Crystal	Symmetry	Case	Theory	Remark	Result	experiment
LiKMoO4	I-4	-	DFT (PBEsol)	-	bulk elastic modulus 25 GPa	-
InGa<sub>3</sub>P<sub>2</sub>As<sub>2</sub>	No. 160	shear strain of +2.25% between the [0001] and [1-100] directions	hybrid DFT (HSE06)	-	calculated smallest valence-to-conduction band gap at the same k-point 0.993 eV; strain energy 1.461 meV per atom; τ 0.911 GPa	-
SrLaZn<sub>2</sub>Si<sub>2</sub>	No. 164	-	MACE-MPA-0 (machine-learned potential)	-	lowest zone-center optical phonon frequency (negative if imaginary) 84.93 cm-1	-
YScIn<sub>2</sub>N<sub>4</sub>	No. 119	+4.5% biaxial strain in (001), no Poisson relaxation	hybrid DFT (HSE06)	-	calculated smallest valence-to-conduction band gap at the same k-point 1.942 eV	-
Y3Sc2GaN6	C2/m	-	optB86b-vdW	doubtful: it includes the strain energy of another functional's geometry	ΔE<sub>f</sub> -1.63 eV/atom	-
SbSeCl	No. 12	+3% biaxial strain in (100), no Poisson relaxation	TASK	-	calculated smallest valence-to-conduction band gap at the same k-point 2.244 eV	-
Hf<sub>2</sub>CSn MAX phase	-	shear strain of +2.25% between the [1-100] and [0001] directions	PET-OMat-S (machine-learned potential)	-	lowest zone-center optical phonon frequency (negative if imaginary) 50.39 cm-1	-
CdCu<sub>4</sub>S<sub>4</sub>Se	No. 160	-	r2SCAN+rVV10	-	N(E) within ~0.2 eV of E<sub>F</sub> 0.781 states/eV per atom	-
LuAsO<sub>4</sub> (lutetium orthoarsenate)	No. 125	-	hybrid DFT (HSE06)	-	V/N 11.2 Å3/atom	LuAsO4 (I41/amd): volume = 12.53 Å³/atom (diffraction)
La3SnN	Imm2	-	hybrid DFT (HSE06)	-	N(E) within ~0.2 eV of E<sub>F</sub> 0.499 states/eV per atom	-
MgCdZnO<sub>3</sub>	No. 156	-0.5% equibiaxial strain in (0001)	PET-MAD-S 1.6 (machine-learned potential)	-	strain energy 0.393 meV per atom; half-trace of the in-plane stress tensor (compression negative) -0.968 GPa	-
La<sub>2</sub>CoGa	No. 160	-	PET-OMat-S (machine-learned potential)	without LO-TO splitting	highest Γ-point phonon frequency 208 cm-1	-
TaNbCo<sub>6</sub>	No. 225	+3% biaxial strain in (110), no Poisson relaxation	DFT (r2SCAN)	-	N(E) within ~0.2 eV of E<sub>F</sub> 0.785 states/eV per atom; strain energy 38.79 meV per atom; half-trace of the in-plane stress tensor (compression negative) 16.42 GPa	-
HfTiAu<sub>2</sub>	No. 99	-	OFR2	-	ΔE<sub>f</sub> -0.52 eV/atom	-
Cd<sub>4</sub>Hg<sub>2</sub>S<sub>4</sub>TeSe	No. 1	+3% equibiaxial strain in (001)	PBEsol0	-	calculated energy band gap 1.54 eV	-
InSbSe<sub>2</sub>	No. 166	-	hybrid DFT (HSE06)	-	calculated energy band gap 0.00 eV	-
InMg	No. 123	-	AM05	doubtful	Fermi-surface average of v<sub>F</sub> 13.05 10⁵ m/s	-
BaIrNiCu	R3m	+1.6% biaxial strain in the (0001) plane	hybrid DFT (HSE06)	-	calculated energy band gap 0.00 eV	-
MoAlB<sub>4</sub>	No. 191	-2.4% uniaxial strain parallel to [1-100]	hybrid DFT (HSE06)	-	lowest zone-center optical phonon frequency (negative if imaginary) 131.6 cm-1	-
CaAg<sub>2</sub>SiS<sub>3</sub>Se	No. 1	-	DFT (PBEsol)	-	V/N 21.2 Å3/atom	-
Li<sub>2</sub>MoBr<sub>6</sub>	No. 148	-	r2SCAN+rVV10	-	ΔE<sub>f</sub> -1.35 eV/atom	-
CsO3I	R3m	-	HSEsol	-	calculated energy band gap 4.46 eV	band gap = 4.2 eV (powder)
Cu7Al	Fm-3m	on the lattice of Rh7Al	DFT (r2SCAN)	-	lowest zone-center optical phonon frequency (negative if imaginary) 82.00 cm-1	-
MgCu<sub>2</sub>Se<sub>2</sub>	No. 164	-	GAM	-	m<sub>e</sub>* 0.07 m₀	-